Computed values

formula, symmetry, experimental value, theory, formation energy from the elements [eV/atom]
cubic Mo3Al, Pm-3n, -, r2SCAN+rVV10 on rescaled r2SCAN geometries, -0.25
B2 IrAl, Pm-3m, "formation enthalpy = -185.5 kJ/mol (powder, direct synthesis calorimetry)", r2SCAN+rVV10//rev-vdW-DF2, -1.02